Calculated properties

Task: estimate the vdW-DF-cx result for RuMnPtNi in Pmmm.
Answer: atomic volume 12.7 A^3/atom

Q: What does revPBE give for cubic perovskite strontium titanate (external pressure of 6 GPa)?
A: The atomic volume is 12.0 A^3/atom.
Measurements on SrTiO3 (Pm-3m) at ambient pressure find a volume of 11.91 Å³/atom (diffraction).